Computed values

formula, symmetry, case, method, remark, result, lab value
tetragonal ordered ZnTe0.5Se0.5, "P-4m2, No. 115", "Cl replacing Te, on 1 of 8 sublattice sites", RPBE+D3, -, calculated widest gap near the Fermi level 0.931 eV; calculated gap between filled and empty levels 0.000 eV, "undoped ZnTe0.5Se0.5 (alloy, F-43m): band gap 2.3 eV"
monoclinic SnGe7Si4, "Cm, No. 8", -, DFT (LDA), -, calculated gap between filled and empty levels 0.092 eV, -
orthorhombic VTiGe2(100) surface, "Immm, No. 71", 7.1 Å thick film, DFT-PBEsol, -, density of states within about 0.2 eV of the Fermi level 1.080 states/eV per atom, -
Li2Au5, C2/m, -, PET-OMAD-S (machine-learned potential), -, volume 15.9 Å³/atom, -
periclase (magnesia), -, "(110) surface plane, 8.9 Å thick film", DFT-PBEsol, -, mean distance to the nearest neighbour 2.034 Å; distance between the film's outermost nuclei 7.361 Å; shortest distance between two atoms 2.004 Å, -
SnSi7C8, R3m, -, SevenNet-0 (machine-learned potential), -, shear modulus (Hill average) 108.2 GPa; Young's modulus (Hill average) 273.4 GPa; elastic constant C11 332.3 GPa; elastic constant C12 120.7 GPa; elastic constant C13 105.3 GPa; elastic constant C33 407.8 GPa, -
gamma-Y2Si2O7, P21/c, "(010) surface, 10.8 Å film", DFT (LDA), doubtful: it includes the strain energy of another functional's geometry, surface energy 1.28 J/m2, -
AuCuAl4, Cmme, "(110) surface, 11.0 Å film", DFT (LDA), -, work function 4.57 eV, -
NbP, I41md, "(110) surface, 10.6 Å film", DFT-PBE, doubtful: it includes the strain energy of another functional's geometry, surface energy 2.22 J/m2, -
hexagonal dipalladium silicide, -, -, PET-OMat-S (machine-learned potential), -, volume 14.4 Å³/atom, volume 13.94 Å³/atom (diffraction)
monoclinic Ge5Si7, "Cm, No. 8", "Ga replacing Si (site 1 of 7), doped with 14.3% gallium", DFT-PBEsol, -, lattice constant a 20.50 Å; lattice constant b 3.905 Å; lattice constant c 6.815 Å; mean distance from the doped site to its 4 nearest neighbours 2.445 Å; change in volume per atom 1.242 %, -
orthorhombic caesium telluride(001) surface, "Pnma, No. 62", 5.7 Å thick film, DFT-PBEsol, -, mean distance to the nearest neighbour 3.596 Å; distance between the film's outermost nuclei 3.579 Å; shortest distance between two atoms 3.589 Å, -
3R-copper indium oxide, -, "N replacing O, on 1 of 14 sublattice sites", PBE+D3(BJ), doubtful: it includes the strain energy of another functional's geometry, substitution energy 3.75 eV, -
tetragonal Ti2TaNbRu4, "P4/mmm, No. 123", "Hf replacing Ta, on 1 of 4 sublattice sites", PET-OMAD-S (machine-learned potential), -, substitution energy -0.83 eV, -
thortveitite-type indium digermanate, -, -, WC, -, calculated widest gap near the Fermi level 2.008 eV; calculated gap between filled and empty levels 2.008 eV, band gap 4.43 eV
rhombohedral SnBiSbTe4, "R-3m, No. 166", "ultrathin sheet, layer count 2", DFT (LDA), -, electron affinity 4.58 eV, -
tetragonal In2GaAs3(100) surface, "I-4m2, No. 119", 4.2 Å thick film, DFT (LDA), -, ionization energy 5.13 eV, -
tetragonal NiCuAl2(110) surface, "P4/mmm, No. 123", 4.1 Å thick film, DFT-PBEsol, -, density of states within about 0.2 eV of the Fermi level 0.362 states/eV per atom, -
HT-clinoenstatite magnesium metasilicate(001) surface, -, 7.4 Å thick film, HSE06@PBE, -, ionization energy 7.27 eV, -
trigonal MoSeTe, "P-3m1, No. 164", -, DFT (LDA), -, hole mass (harmonic mean over directions) 1.181 m_e, -
trigonal Al2NP(11-20) surface, "P3m1, No. 156", 8.7 Å thick film, DFT-HSE06, -, ionization energy 5.54 eV, -
monoclinic ordered Sn0.75Si0.25S2, "C2/m, No. 12", "ultrathin sheet, layer count 2", HSE06@PBE, -, ionization energy 7.12 eV, -
monoclinic SrCaN(110) surface, "P2/m, No. 10", 9.5 Å thick film, PET-OMat-S (machine-learned potential), -, surface energy 0.38 J/m2, -
RuNiAl2, P4/mmm, "(110) surface, 10.5 Å film", DFT-PBEsol, -, mean distance to the nearest neighbour 2.487 Å; distance between the film's outermost nuclei 8.439 Å; shortest distance between two atoms 2.414 Å, -
Ni3In2Sb2, Cm, -, optB86b-vdW, -, density of states within about 0.4 eV of the Fermi level 0.477 states/eV per atom, -
MgCdSi2As4, I-4, -, DFT-r2SCAN, -, calculated band gap 1.58 eV, -
orthorhombic ordered Sn0.5Si0.5O2(010) surface, "Cmmm, No. 65", 12.9 Å thick film, DFT (LDA), -, electron affinity 6.10 eV, -
rock-salt ScSb, Fm-3m, -, DFT-PBE, -, "density of states within about 0.4 eV of the Fermi level 0.209 states/eV per atom; Drude plasma energy (mean over directions) 2.874 eV; resistivity times mean free path, ρλ (mean over directions) 40.26 10⁻¹⁶ Ω m²", -
Cs2Ag2I3Cl3, Fmm2, -, MACE-MPA-0+D3(BJ) (machine-learned potential), -, energy of formation -1.15 eV/atom, -
monoclinic CSi5, "C2/m, No. 12", -, DFT (LDA), -, energy of formation 0.21 eV/atom, -
SiS2, P21/c, "sheet, 1 layer", PBE+D3, -, cleavage energy 0.29 J/m2, -
2H-copper(I) gallium oxide, "P63/mmc, No. 194", -, DFT-PBEsol, -, lattice constant a 2.970 Å; lattice constant c 11.42 Å, -